Computed values

trigonal K2Sr2Ge2O7 (P-3, No. 147) by GGA-PBEsol -> volume 18.1 Å³/atom
monoclinic ordered Ga0.25Al0.75P0.75Sb0.25 (Cm, No. 8) by GGA-PBEsol -> volume 22.4 Å³/atom
tetragonal TaPO5 (P4/nmm, No. 129) by GGA-PBEsol -> volume 11.9 Å³/atom [measured: TaPO5 (P21/c): volume = 14.08 Å³/atom (diffraction)]
RhSbO4 (P21/c) by HSE -> volume 11.0 Å³/atom
hexagonal CsS (P-62m, No. 189) by r²SCAN -> volume 40.3 Å³/atom [measured: CsS (Immm): volume = 43.97 Å³/atom (diffraction)]
orthorhombic Nb2B (Pnnm, No. 58) by r²SCAN -> volume 14.9 Å³/atom
monoclinic Sn6S5 (C2/m, No. 12) by r²SCAN -> volume 25.1 Å³/atom
rhombohedral Ba4Pd4Li3AgZn4 (R3m, No. 160) by r²SCAN+D3(BJ)-ATM -> volume 24.1 Å³/atom